At the r2SCAN+D3(BJ)-ATM level, tetragonal RbV₂S₂O (P4/mmm) (constrained to the CsV₂S₂O lattice) shows a total magnetic moment per atom of 0.00 μB per atom.

According to MS1, rhombohedral LiCuPb₂Cl₆ (R3) has an average electron effective mass of 1.18 m_e.

At the DD-PBE0 level, tetragonal SrMoO₄ (strontium molybdate) (I4₁/amd) shows a calculated band gap of 6.93 eV.

According to PBEsol, Sb7O5F11 (C2) (remark: doubtful) has an average electron effective mass of 1.22 m_e.

According to AM05, cubic Ba₂ZrTaO₆ (Fm3̄m) has an atomic volume of 14.1 Å3/atom.

At the HSE06 level, monoclinic HfTa₂W₈ (C2/m) ([001] axis strained uniaxially by -0.75%) shows a calculated band gap of 0.00 eV.

According to vdW-DF, hexagonal LaSb (lanthanum antimonide) (P6₃/mmc) (remark: doubtful: it includes the strain energy of another functional's geometry) has an E_form of -1.04 eV atom⁻¹. As measured, LaSb (Fm-3m) has a formation enthalpy of -261.1 kJ/mol (300 K, direct-reaction isoperibol calorimetry).

At the PBEsol level, Pd2AuGa (P42/mmc) shows a DOS within ~0.4 eV of E_F of 0.322 states/eV per atom.

At the PET-OMat-S (machine-learned potential) level, rhombohedral Mg₄Pt₂PdCu (R3̄m) shows a Voigt–Reuss–Hill shear modulus of 23.92 GPa, a VRH Young's modulus of 66.45 GPa, a stiffness matrix element C11 of 166.9 GPa, a stiffness matrix element C12 of 76.41 GPa, a stiffness matrix element C13 of 55.32 GPa and a stiffness matrix element C33 of 188.3 GPa.

At the HSE06 level, In4Al2Sb3As3 (P-4m2) (-1.2% biaxial strain in the (001) plane) shows a calculated direct gap E_g,dir of 0.397 eV and a median optical excitation energy of 4.003 eV.

At the OFR2 level, CaMgNiGa2 (P4/mmm) shows a DOS within ~0.2 eV of E_F of 0.478 states/eV per atom.

According to PBE0, triclinic C₁₇H₂₂B₁₀ (P1̄) (under 1 GPa) has a calculated direct gap E_g,dir of 3.487 eV.